First-principles data

At the r2SCAN meta-GGA level, trigonal CV2 (P-3m1) shows a lowest zone-center optical phonon frequency (negative if imaginary) of 218.3 cm⁻¹. According to DFT (PBEsol), tetragonal GeHfO8TiZr (I-4) has an E_f of -3.00 eV/atom. According to r2SCAN meta-GGA, rhombohedral GeO4Zr (R-3m) has a reciprocal of the direction-averaged inverse hole effective mass of 0.952 m₀. According to r2SCAN+rVV10, orthorhombic MoN2Nb (Pmm2) has a cell volume per atom of 10.5 Å³ per atom. According to DFT (PBEsol), monoclinic As2Cl2NbV (P2/m) has a density of states within about 0.4 eV of the Fermi energy of 0.440 states/eV per atom and a maximum local spin moment of 1.496 Bohr magnetons. At the DFT (PBE) level, cubic AlFeO6Y2 (Fm-3m) (at 5 GPa) shows a cell volume per atom of 10.1 Å³ per atom. According to PET-OMat-S (machine-learned potential), zinc blende gallium(III) nitride has a total energy per atom referenced to the wurtzite (B4) structure of 3.26 meV/atom. At the DFT-LDA level, rutile tungsten dioxide (P42/mnm) (+1.5% equibiaxial strain in (001)) shows a density of states within about 0.2 eV of the Fermi energy of 0.238 states/eV per atom, an E_strained − E_unstrained of 10.54 meV/atom and an average in-plane stress (tensile positive) of 10.54 GPa. According to PET-OMAD-S (machine-learned potential), orthorhombic AsIn8PSb6 (Imm2) (-0.75% [100] uniaxial strain) has an E_strained − E_unstrained of 0.337 meV/atom and a uniaxial stress (+ tensile, − compressive) of -0.445 GPa. According to DFT (PBE), a two-dimensional (2D) nanosheet of BiGa2SbTe6 has an effective mass of electrons of 0.20 m₀. According to TPSS, cubic RbGeI3 (rubidium germanium iodide) (Pm-3m) has an effective mass of electrons of 0.10 m₀. According to DFT (PBE), cesium hexaiodostannate double perovskite has a polycrystalline shear modulus in the Voigt-Reuss-Hill approximation of 3.43 GPa, an isotropic Young's modulus in the Voigt–Reuss–Hill (VRH) scheme of 8.84 GPa, an elastic stiffness constant C11 of 10.00 GPa, an elastic stiffness constant C12 of 5.43 GPa and an elastic stiffness constant C44 of 4.50 GPa. According to DFT (PBEsol), hexagonal Ag2Hg (P6/mmm) (remark: doubtful) has a mean carrier speed at the Fermi energy of 10.55 10⁵ m/s. At the DFT (PBEsol) level, tetragonal HSn (P42/mmc) shows a density of states within about 0.2 eV of the Fermi energy of 0.295 states/eV per atom and a mean carrier speed at the Fermi energy of 12.06 10⁵ m/s. At the GFN1-xTB (tight binding) level, monoclinic AlIn3N4 (C2/m) (+2% [001] uniaxial strain) shows a cell volume per atom of 13.5 Å³ per atom. At the PET-MAD-S 1.6 (machine-learned potential) level, PbGe (P63mc) shows an energy relative to the I-4m2 phase of -92.43 meV/atom. According to WC, trigonal SSeW (P-3m1) (-1.2% [1-100] uniaxial strain) has a calculated band gap of 0.67 eV. As measured, SSeW (P3m1) has an optical gap of 1.89 eV (film, 1 layer, 4 K, reflectance contrast and photoluminescence). At the r2SCAN meta-GGA level, AgCuNiSn (R3m) shows an E_f of 0.10 eV/atom. At the DFT (PBE) level, CsTiICl2 (P4/mmm) (-2.25% uniaxial strain along [100], other dimensions held) shows a density of states within about 0.2 eV of the Fermi energy of 0.669 states/eV per atom, a spin polarization near the Fermi level of 100 % and a maximum local spin moment of 1.438 Bohr magnetons. At the DFT (PBE) level, CoCu (Cmmm) shows a total magnetic moment per atom of 0.82 μB/atom. At the DFT (PBEsol) level, rhombohedral AlGa2O6Sc (R3) (R3 atomic arrangement with 100% mixed pairs) shows a cell volume per atom of 9.9 Å³ per atom. According to DFT (PBE), monoclinic Ge3N8Si3 (Pm) (-0.75% equibiaxial strain in (100)) has an E_strained − E_unstrained of 1.578 meV/atom and an average in-plane stress (tensile positive) of -2.837 GPa. According to DFT (PBEsol), CoNiCu2 (Pmmm) has a cell volume per atom of 10.9 Å³ per atom. According to DFT (PBE), fluorite iridium dioxide (Fm-3m) has a cell volume per atom of 10.1 Å³ per atom. Experiment gives IrO2 (P42/mnm) a volume of 10.68 Å³/atom (diffraction).